With DFT-LDA, we obtain for the point defect Co_Ni× in tetragonal NiCoSi4 in P4/mmm (periodic cell with 24 atoms) a density of states N(E) averaged over approximately EF ± 0.4 eV of 0.239 states/eV per atom. Calculations on α-Al2O3 in R-3c with r2SCAN+D4 (remark: doubtful: it includes the strain energy of another functional's geometry) yield a formation energy of -3.42 eV/atom. In the lab, Al2O3 (R-3c) shows a formation enthalpy of -1675.7 kJ/mol (rhombohedral, 298 K). With r2SCAN+rVV10, we obtain for orthorhombic MgSiAsP in I2_12_12_1 a volume per atom of 21.9 Å³ per atom. With PBE+D4, we obtain for the (110) surface of orthorhombic SrBaF2Cl2 in Imma (8.6 Å thick) (remark: doubtful: it includes the strain energy of another functional's geometry) a surface energy σ of 0.48 J/m2. With DFT (PBEsol), we obtain for hexagonal VAlC2 in P6_3mc a volume per atom of 11.5 Å³ per atom. With r2SCAN meta-GGA, we obtain for Sb substituting for S in NbWS2Se2 in P-6m2 (1 in 8) (remark: doubtful: it includes the strain energy of another functional's geometry) a substitution energy E_sub of 2.45 eV. Calculations on a neutral Ti vacancy in TiWAl6 in P4/mmm (32-atom cell, from the pure elements) with DFT (PBE) yield a defect formation energy of 2.70 eV. With DFT-LDA, we obtain for the (0001) surface of rhombohedral InScO3 in R-3 (14.3 Å thick) (remark: doubtful: it includes the strain energy of another functional's geometry) a surface energy σ of 1.36 J/m2. With PBE+D3(BJ), we obtain for an ultrathin sheet of monoclinic ordered In0.5Ga0.5Se in Pm (number of layers: 1) an EA of 4.18 eV. Calculations on Bi substituting for Si in SiO2 in P6322 (1 in 12) with DFT (PBE) yield a substitution energy E_sub of 7.11 eV. With SevenNet-l3i5 (machine-learned potential), we obtain for orthorhombic Co2MoTa3 in Fmm2 a volume per atom of 15.2 Å³ per atom. Calculations on trigonal TaSi4C5 in P3m1 with DFT (PBE) yield a density of states N(E) averaged over approximately EF ± 0.4 eV of 0.206 states/eV per atom. Calculations on GeTi2SnO8 in R3m with DFT (PBEsol) yield a formation energy of -2.25 eV/atom. Calculations on Ge substituting for Al in GaAlO3 in R3c (12.5% Ge) with LAK yield a calculated largest eigenvalue gap in the neighborhood of the Fermi level of 4.254 eV and a calculated E_gap (HOMO-LUMO) of 0.000 eV. Experimentally, GaAlO3 (alloy, R-3c) has a band gap of 6.45 eV (film, XPS energy-loss onset). Calculations on ZrTiSi4 in Amm2 with DFT-LDA yield a density of states N(E) averaged over approximately EF ± 0.4 eV of 0.285 states/eV per atom. With DFT (PBE), we obtain for a (001) film of Sc2AlN3 (about 13 Å thick) an EA of 2.91 eV. With DFT (PBEsol), we obtain for cubic ZrP in Fm-3m (remark: doubtful: the k-mesh, or the interpolation on it, may be too coarse) a density of states N(E) averaged over approximately EF ± 0.4 eV of 0.458 states/eV per atom. Calculations on a film with its surfaces parallel to the (010) planes of Cu2Ni (roughly 11 Å in thickness, outermost Cu sites occupied by Ag) with DFT (PBEsol) yield a WF of 4.80 eV. With DFT (PBE), we obtain for rhombohedral Al4GaAs3Sb2 in R3m a calculated min. direct gap of 0.346 eV. With revPBE, we obtain for the (110) surface of orthorhombic Cu2CoTi in Pmmm (6.5 Å thick) a spin polarization near the Fermi level of -18.54 %. With vdW-DF, we obtain for an ultrathin sheet of O1-NiO2 in P-3m1 (number of layers: 1) a formation energy of -0.77 eV/atom. Calculations on the (11-20) surface of trigonal ordered In0.5Ga0.5P in P3m1 (6.0 Å thick) with HSE06@PBE yield a calculated electronic band gap of 1.77 eV. As measured, bulk In0.5Ga0.5P (phase not stated) has a band gap of 1.8 eV. Calculations on the point defect C_N (site 1 of 2) in beta-Si3N4 (substitution level 1/16) with vdW-DF-cx (remark: doubtful) yield a net spin magnetic moment per cell of 1 Bohr magnetons. With DFT (PBEsol), we obtain for ilmenite SnCdO3 in R-3 an electron effective mass of 0.16 m₀. With DFT (PBE), we obtain for rhombohedral SnPbSTe in R3m (remark: doubtful: the gap is so narrow that the bands may be inverted) an electron effective mass of 0.13 m₀. Calculations on a sheet of SnO in Pmn21 (3 layers) with HSE06@PBE yield a calculated electronic band gap of 2.63 eV. When SnO (P4/nmm) is measured, the optical gap is 4.2 eV (nanostructure, 1 layer, electron energy-loss onset). Calculations on the (100) surface of YAgTe2 in P-421m (3.5 Å film) with DFT-LDA yield an ionization potential of 5.00 eV. Calculations on the point defect V_N× (site 2 of 2) in δ-MoN in P6_3mc (periodic cell with 32 atoms) with DFT (PBEsol) yield a density of states N(E) averaged over approximately EF ± 0.4 eV of 0.430 states/eV per atom. With DFT (PBE), we obtain for the point defect Nb_Ti in a sheet of TiCdCl6 (substitution level 1/4) a substitution energy E_sub of 1.50 eV. Calculations on a film with its surfaces parallel to the (001) planes of CdO (roughly 7 Å in thickness, outermost Cd sites occupied by Cu) with DFT (PBEsol) yield a WF of 5.80 eV. With DFT (PBE), we obtain for MgZn3O4 in Pm-3m a static k value of 23.0. With PET-OMat-S (machine-learned potential), we obtain for L12 FeNi3 in Pm-3m a formation energy of -0.09 eV/atom.